Calculated properties

At the r2SCAN+rVV10 level, ScRhP (space group Pnma) shows a D_calc of 6.61 g/cm3, an energy above the convex hull of competing phases of -75 meV per atom, an E_coh of 5.94 eV atom⁻¹ and a DOS at the Fermi level of 0.63 per eV per atom.
According to r2SCAN meta-GGA, Mn3Rh13 (space group Amm2) has a D_calc of 11.36 g/cm3, an energy above the convex hull of competing phases of 22 meV per atom, an E_coh of 5.18 eV atom⁻¹ and a DOS at the Fermi level of 1.19 per eV per atom.
According to r2SCAN+rVV10, Ca2ZnSe3 (space group Cc) has a D_calc of 4.11 g/cm3, an energy above the convex hull of competing phases of 131 meV per atom and an E_coh of 4.07 eV atom⁻¹.
At the r2SCAN meta-GGA level, bismuth indate (space group Pna21) shows a D_calc of 8.73 g/cm3, an energy above the convex hull of competing phases of 29 meV per atom and an E_coh of 4.18 eV atom⁻¹.
According to r2SCAN meta-GGA, Zr3NiO (space group Cmcm) has a D_calc of 7.21 g/cm3, an energy above the convex hull of competing phases of -25 meV per atom, an E_coh of 6.31 eV atom⁻¹ and a DOS at the Fermi level of 0.63 per eV per atom.
According to r2SCAN meta-GGA, Ag3SnTe3 (space group R-3) has a D_calc of 5.90 g/cm3, an energy above the convex hull of competing phases of 80 meV per atom and an E_coh of 2.74 eV atom⁻¹.
According to r2SCAN meta-GGA, Ta2MnAl3 (space group R-3m) has a D_calc of 9.05 g/cm3, an energy above the convex hull of competing phases of -38 meV per atom, an E_coh of 5.35 eV atom⁻¹ and a DOS at the Fermi level of 0.50 per eV per atom.
At the r2SCAN meta-GGA level, Y4Ag3In (space group R-3m) shows a D_calc of 6.71 g/cm3, an energy above the convex hull of competing phases of 7 meV per atom and a DOS at the Fermi level of 0.71 per eV per atom.
At the r2SCAN meta-GGA level, chalcopyrite BeSiAs2 shows a D_calc of 4.09 g/cm3, an energy above the convex hull of competing phases of -116 meV per atom and an E_coh of 3.84 eV atom⁻¹.
At the r2SCAN+rVV10 level, Ag2GeTeS2 (space group Cmc21) shows a D_calc of 5.36 g/cm3, an energy above the convex hull of competing phases of 46 meV per atom and an E_coh of 3.37 eV atom⁻¹.
According to r2SCAN+rVV10, diiron carbide (space group Pnnm) has a D_calc of 7.29 g/cm3, an energy above the convex hull of competing phases of 182 meV per atom, an E_coh of 5.67 eV atom⁻¹ and a DOS at the Fermi level of 0.54 per eV per atom. In experiments on Fe2C (phase not stated), the density is 7.185 g/cm³ (X-ray).
At the r2SCAN meta-GGA level, chalcopyrite magnesium silicon diphosphide (space group I-42d) shows a D_calc of 2.28 g/cm3, an energy above the convex hull of competing phases of -77 meV per atom and an E_coh of 3.81 eV atom⁻¹. When it is measured, the density is 2.296 g/cm³ (chalcopyrite, X-ray).
At the r2SCAN meta-GGA level, Sr2PdCd3 (space group Cm) shows a D_calc of 6.34 g/cm3, an energy above the convex hull of competing phases of 41 meV per atom and a DOS at the Fermi level of 0.67 per eV per atom.
At the r2SCAN+rVV10 level, Zr3Cu2O (space group P4132) shows a D_calc of 7.53 g/cm3, an energy above the convex hull of competing phases of 140 meV per atom, an E_coh of 5.83 eV atom⁻¹ and a DOS at the Fermi level of 0.79 per eV per atom.
At the r2SCAN meta-GGA level, Ti2VMo2 (space group I4mm) shows a D_calc of 7.24 g/cm3, an E_coh of 5.10 eV atom⁻¹ and a DOS at the Fermi level of 1.186 per eV per atom.
According to r2SCAN meta-GGA, zinc-blende aluminium arsenide (space group F-43m) has a D_calc of 3.70 g/cm3, an energy above the convex hull of competing phases of -626 meV per atom and an E_coh of 3.86 eV atom⁻¹. Experiment gives it a density of 3.717 g/cm³ (zincblende, 300 K) and a cohesive energy of 3.82 eV per atom (with the zero-point energy taken out).